According to HSE06, SnVO₄ (Cmmm) ((1+1) SL) has a computed band gap of 2.75 eV.
According to LDA, CuPdPtCo₂Si (Pmm2) ((1+1) SL) (remark: doubtful: it includes the strain energy of another functional's geometry) has a formation energy of 0.06 eV/atom.
According to PBEsol, FeCrGe₂ (Fm3̄m) has a density of states within about 0.4 eV of the Fermi level of 0.974 states/eV per atom, a spin polarisation near the Fermi level of -61.94 %, a largest spin moment on one atom of 1.257 μB, a magnetocrystalline anisotropy (positive for an easy axis) of 0.000 meV/atom, a magnetocrystalline anisotropy per volume (positive for an easy axis) of 0.000 MJ/m³ and an orbital moment of the most magnetic element of 0.019 μB.
At the LDA level, Cu₃KRbCsAsP (R3m) ((2+2) SL) (remark: doubtful: it includes the strain energy of another functional's geometry) shows a formation energy of -0.22 eV/atom.
At the PET-OMAD-S (machine-learned potential) level, TaNbB4 (P6/mmm) (1 + 1 superlattice) shows a volume of 9.1 Å³/atom.
At the WC level, YNiPtB2C (Cmme) (1 + 1 superlattice) shows a density of states within about 0.4 eV of the Fermi level of 0.378 states/eV per atom.
According to EAM (force field), Pt₃Mo (Pm3̄m) has a volume of 15.3 Å³/atom.
At the r2SCAN level, Hf₂CSe (R3m) shows a computed band gap of 0.00 eV.
At the r2SCAN level, VNbZr₂C₂N₂ (Pmm2) ((1+1) SL) shows a mean distance from V to its 6 nearest neighbours of 2.206 Å.
As measured, NpAl2 (Fd-3m) has a saturation moment per atom of 0.4033 μB (bulk magnetization). At the PBEsol+SOC level, NpAl2 (P6/mmm) shows a net magnetic moment of 1.00 μB/atom.
At the PET-OMat-S (machine-learned potential) level, Ti2Pd2SiGe (P21/m) (2 + 2 superlattice) shows a bulk modulus of 156 GPa.
At the rSCAN level, Ca2MgH6 (P-3m1) shows a mean electron effective mass of 0.50 m_e.
At the PBEsol level, ordered Co₂FeAl₀.₅Ga₀.₅ (Pmmn) ((2+2) SL) shows a density of states within about 0.4 eV of the Fermi level of 0.498 states/eV per atom, a spin polarisation near the Fermi level of -12.66 %, a largest spin moment on one atom of 2.717 μB, a magnetocrystalline anisotropy (positive for an easy axis) of 0.001 meV/atom, a magnetocrystalline anisotropy per volume (positive for an easy axis) of 0.012 MJ/m³ and an orbital moment of the most magnetic element of 0.051 μB.
According to PBEsol+DMFT, a free-standing 2D crystal of NbS₂H (2L, parallel orientation, S eclipsing S) has a largest lasting moment of a d shell in the paramagnet of 0.060 μB and a largest instantaneous moment of a d shell of 1.647 μB.
At the PBEsol+SOC level, GaAlNp (P6/mmm) ((1+1) SL) shows a density of states within about 0.4 eV of the Fermi level of 1.359 states/eV per atom, a largest spin moment on one atom of 3.042 μB and a largest orbital moment on one atom, in size of 2.439 μB.
At the r2SCAN level, LiNbO3-type zinc tin trioxide shows a formation energy of -1.77 eV/atom.
At the WC level, YMg₂Ge₂ (I4/mmm) shows a density of states within about 0.4 eV of the Fermi level of 0.411 states/eV per atom.
Experimentally, InP (F-43m) has a volume of 25.27 Å³/atom (diffraction). At the r2SCAN level, rock-salt InP (Fm-3m) shows a volume of 20.8 Å³/atom.
At the HLE17 level, chalcopyrite zinc silicon diarsenide shows a mean electron effective mass of 0.09 m_e.
At the PBEsol level, PdPtFe₂SiGe (P4mm) ((1+1) SL) shows a density of 10.78 g/cm³, a mean distance to the nearest neighbour of 2.379 Å, a lattice constant a of 3.560 Å, a lattice constant c of 6.245 Å, a mean distance from Si to its 9 nearest neighbours of 2.462 Å and a mean distance from Ge to its 9 nearest neighbours of 2.506 Å.
At the MACE-MPA-0 (machine-learned potential) level, AlNaTe₂ (P3̄m1) shows a volume of 27.2 Å³/atom.
According to WC, CoScC₂ (Amm2) has a density of states within about 0.4 eV of the Fermi level of 0.432 states/eV per atom.
At the vdW-DF-cx level, SnGaAu₂Ba₂ (P2₁/c) ((2+2) SL) shows a density of states within about 0.4 eV of the Fermi level of 0.609 states/eV per atom.
At the HSE06 level, ζ-Ta₄C₃ (R3̄m) shows a computed band gap of 0.00 eV.
According to r2SCAN, ordered In₀.₅Ga₁.₅NAs (P4̄m2) has a formation energy of -0.19 eV/atom.
At the N12-SX level, ZnMnSr₂O₂S₂ (P3m1) shows a reflectance at 589 nm of 12.95 %, a refractive index at 589 nm of 2.124, an extinction coefficient at 589 nm of 0.000, a refractive index at 193 nm of 2.477 and an extinction coefficient at 193 nm of 0.787.
According to HSE06, LuScMn2Ru2Si2Ge2 (P2) (2 + 2 superlattice) has a density of states within about 0.4 eV of the Fermi level of 0.297 states/eV per atom, a spin polarisation near the Fermi level of 2.16 % and a largest spin moment on one atom of 3.715 μB.
According to r2SCAN, TiGaRuIr (R-3m) (4 + 4 superlattice) has a formation energy of -0.75 eV/atom.
At the PET-OMat-S (machine-learned potential) level, Hf2Fe7 (C2/m) shows a shear modulus (Hill average) of 54.93 GPa, a Young's modulus (Hill average) of 146.5 GPa, a highest zone-centre vibration of the computed cell of 362.0 cm⁻¹, a Poisson's ratio (Hill average) of 0.334, a longitudinal speed of sound in a polycrystal of 4.597 km/s and a transverse speed of sound in a polycrystal of 2.297 km/s.
At the SevenNet-0 (machine-learned potential) level, AgAuCu2Co2Sn2 (Pmmm) (1 + 1 superlattice) shows a volume of 15.5 Å³/atom.
According to PET-OMat-S (machine-learned potential), L12 PbPt₃ has a formation energy of -0.08 eV/atom.
At the LDA level, Rh₃RuZr₄ (Amm2) (remark: doubtful: it includes the strain energy of another functional's geometry) shows a formation energy of -0.75 eV/atom.